Calculated properties

We ran PBE on O6 Sr2 Ta1 Ti1 [#123] (-1.5% uniaxial deformation along [100]) and found that its volume is 12.8 Å³ per atom. We ran PBE+D3(BJ) on Ga3 In1 Se3 Te1 [#156] ((0001) in-plane biaxial strain of -0.75%) (remark: without LO-TO splitting) and found that its highest zone-center phonon is 299 cm⁻¹. When O6 Pb2 Sn1 Zr1 [#123] is calculated with WC, the calculated smallest direct gap is 2.373 eV. When rock-salt magnesium sulfide is calculated with r²SCAN, the volume is 17.5 Å³ per atom. In the lab, it shows a volume of 17.61 Å³/atom (diffraction). When Ge2 Ta1 Ti1 [#71] is calculated with PBEsol, the volume is 16.0 Å³ per atom. When Al1 Ga2 P2 Sb1 [#156] is calculated with r²SCAN, the elastic Debye temperature is 381.3 K. We ran r²SCAN on Hg1 I4 Na2 [#82] ((001) in-plane biaxial strain of +1%) and found that its lattice constant a is 6.867 Å, its lattice constant c is 13.02 Å, its density is 4.080 g/cm³, its mean distance to the nearest neighbour is 2.909 Å, its shortest distance from Na to its first shell of neighbours is 3.064 Å and its longest distance from Na to its first shell of neighbours is 3.093 Å. When ordered Ge0.125Si0.875C [#160] (-1% uniaxial deformation along [0001]) is calculated with GFN1-xTB (tight binding), the hole mass (harmonic mean over directions) is 0.974 m_e. We ran GW (G0W0 from PBE) on Mo1 S1 Se1 [#186] ((0001) in-plane biaxial strain of +1.5%) and found that its calculated band gap is 0.96 eV. Measurements on Mo1 S1 Se1 (P3m1) find a band gap of 1.96 eV (film, 1 layer, 13 K, scanning tunnelling spectroscopy). When Cd1 In2 Se2 Te2 [#5] (-1.5% uniaxial deformation along [100]) is calculated with PBE, the hole mass (harmonic mean over directions) is 0.179 m_e, the energy relative to the unstrained cell is 1.206 meV/atom and the uniaxial stress, positive in tension is -0.697 GPa. We ran PET-MAD-S 1.6 (machine-learned potential) on Al1 Ga5 In1 Sb7 [#160] ((10-10) in-plane biaxial strain of +1.6%) and found that its volume is 30.5 Å³ per atom. We ran Stillinger-Weber (force field) on Hg8S5Se3 [P3m1] and found that its elastic constant C44 is 19.80 GPa. We ran r²SCAN on a sheet of PtZrTiS6 (on the lattice of HfZrTiS6) and found that its hole mass (harmonic mean over directions) is 0.501 m_e. When hafnium carbide [#194] is calculated with PBEsol (remark: doubtful: it includes the strain energy of another functional's geometry), the formation energy is -0.67 eV per atom. As measured, HfC (fcc metal sublattice, Fm-3m) has a formation enthalpy of -208 kJ/mol (298 K). We ran SevenNet-l3i5 (machine-learned potential) on layered perovskite Sr2MoO4 [I4/mmm] (+1.6% biaxial strain in the (100) plane) and found that its energy relative to the unstrained cell is 5.494 meV/atom and its mean in-plane stress, positive in tension is 3.565 GPa. When B7 Er5 Fe2 [#65] is calculated with PBE, the volume is 15.1 Å³ per atom. We ran r²SCAN on strontium magnesium tungstate [#124] and found that its density is 6.332 g/cm³, its mean distance to the nearest neighbour is 2.069 Å, its lattice constant a is 5.598 Å and its lattice constant c is 8.025 Å. When Co1 Ga3 [#136] (uniaxial strain ∥ [001]: -1.5%, transverse dimensions constant) is calculated with r²SCAN, the calculated band gap is 0.00 eV. Measurements on unstrained Co1 Ga3 (tetragonal, P42/mnm) find a band gap of 0 eV (a metal, no gap). We ran PBE on Al1 La1 Nb1 O6 Pb1 [#216] (under an applied pressure of 5 GPa) and found that its calculated band gap is 0.00 eV. We ran GW (G0W0 from PBE) on ordered Ge0.5Si0.5O2 [#65] ((001) in-plane biaxial strain of -1.5%) and found that its calculated band gap is 5.19 eV. When La2YAl3O9 [P-3m1] is calculated with PBE0@PBE, the calculated band gap is 5.68 eV. We ran LAK on C2 Ni1 Y1 [#38] (under biaxial strain of -3% in the (001) plane, other dimensions fixed) and found that its density of states within about 0.2 eV of the Fermi level is 0.286 states/eV per atom, its mean Fermi velocity is 3.816 10⁵ m/s, its energy relative to the unstrained cell is 27.58 meV/atom and its mean in-plane stress, positive in tension is -12.68 GPa. We ran PBEsol on As2 Ca1 Mg2 [#164] ((0001) in-plane biaxial strain of -0.8%) and found that its lowest optical phonon at the zone centre (negative if imaginary) is 112.0 cm⁻¹ and its mean electronic relative permittivity is 9.118. When cubic double perovskite strontium nickel tungstate is calculated with r²SCAN, the lattice constant a is 7.894 Å, the density is 6.938 g/cm³ and the mean distance to the nearest neighbour is 2.104 Å. Experiment gives Sr2NiWO6 (tetragonal double perovskite, I4/m) a density of 6.97 g/cm³ (powder, nanostructure, 292 K, X-ray density, nanocrystalline, 49 nm crystallites, XRD Rietveld refinement). We ran PBEsol on Au1 Pd1 Ta2 [#47] and found that its density of states within about 0.2 eV of the Fermi level is 0.619 states/eV per atom and its mean Fermi velocity is 5.499 10⁵ m/s. When Ba1 O6 Sr1 Zr2 [#63] is calculated with PW91, the calculated band gap is 3.44 eV. We ran PBE on ordered KCl0.5Br0.5 [#123] (under an applied pressure of 4.5 GPa) and found that its static dielectric constant is 4.3. When body-centered cubic vanadium ((110) in-plane biaxial strain of +1%) is calculated with r²SCAN, the density of states within about 0.2 eV of the Fermi level is 1.671 states/eV per atom, the mean Fermi velocity is 4.091 10⁵ m/s, the energy relative to the unstrained cell is 1.155 meV/atom and the mean in-plane stress, positive in tension is 1.354 GPa. We ran r²SCAN on N4 Nb1 Zr3 [#74] and found that its volume is 11.7 Å³ per atom. When S1 Se1 W1 [#160] is calculated with LDA, the volume is 18.1 Å³ per atom. When Ag1 Ga1 Hg2 Y4 [#166] is calculated with r²SCAN, the formation energy is -0.55 eV per atom. When ordered AgBr0.5I0.5 [#12] ([010], [100] shear strain component = +1.2%) is calculated with PBE+D3(BJ) (remark: doubtful), the hole mass (harmonic mean over directions) is 0.545 m_e.